Computed values

InGaO₂ (space group #166) by r²SCAN => enthalpy of formation -1.64 eV per atom
half-Heusler ScPtSb, T = 300 K by r²SCAN => lattice thermal conductivity (k_L) 12 W m-1 K-1, isotopically pure lattice thermal conductivity 12 W m-1 K-1, lattice thermal conductivity of a polycrystal with 100 nm grains 6.3 W m-1 K-1, thermal diffusivity α (lattice only) 6.6 mm²/s, isochoric heat capacity Cv 1.84 MJ/(m³ K), heat-capacity-weighted mean anharmonic linewidth relative to frequency (%) 0.64
MoSeS (space group P-3m1) by r2SCAN+rVV10 => average second-order on-site IFC of Mo atoms 381 N/m, average second-order on-site IFC of Se atoms 196 N/m, average second-order on-site IFC of S atoms 199 N/m
SnS₂O₆F₂ (space group #14) by r2SCAN+rVV10 => cell volume per atom 14.1 A^3/atom; vs observed: volume 14.92 Å³/atom (diffraction)
AsS₂ (space group #5) by r2SCAN+rVV10 and r2SCAN (remark: signs depend on the cell's orientation) => piezoelectric constant e14 0.01 C/m², piezoelectric constant e16 0.15 C/m², piezoelectric constant e21 0.15 C/m², piezoelectric constant e22 1.02 C/m², piezoelectric constant e23 0.06 C/m², piezoelectric constant e25 0.04 C/m²
TlTbS2 (space group R-3m) by r2SCAN+rVV10 and r2SCAN => conduction-band Fröhlich electron–phonon coupling constant 2.35, E_b (electron polaron) 69 meV, polaron-renormalized electron effective mass 1.6 m0, hole polaron coupling constant (Froehlich alpha) 1.40, polaronic binding energy of a hole 41 meV, hole polaron effective mass 0.45 m0
K₅AuP₂ (space group #194), conduction electrons by r2SCAN + spin-orbit coupling (remark: The undoped crystal's own electrons and holes change the coefficient by 10 μV/K or more up to 10¹⁸ per cm³ at 900 K, and the second set's often at heavier doping and lower temperature too. Those values hang on the gap, and on giving electrons and holes the same relaxation time. r2SCAN usually makes a gap too narrow. HSE06 gives these bands a gap of 1.23 eV) => thermoelectric power at 900 K and a carrier density of 1e+18 cm⁻³ -450 μV/K, thermoelectric power at 900 K and a carrier density of 1e+19 cm⁻³ -317 μV/K, thermoelectric power at 900 K and a carrier density of 1e+20 cm⁻³ -148 μV/K
γ-GeSe (space group P63mc), at 300 K by r2SCAN+rVV10 => phonon thermal conductivity in the a direction inside one 100 nm grain 5.5 W m-1 K-1, κ_L ∥ b (within one 100 nm grain) 5.5 W m-1 K-1, c-axis lattice thermal conductivity of a single 100 nm grain 0.39 W m-1 K-1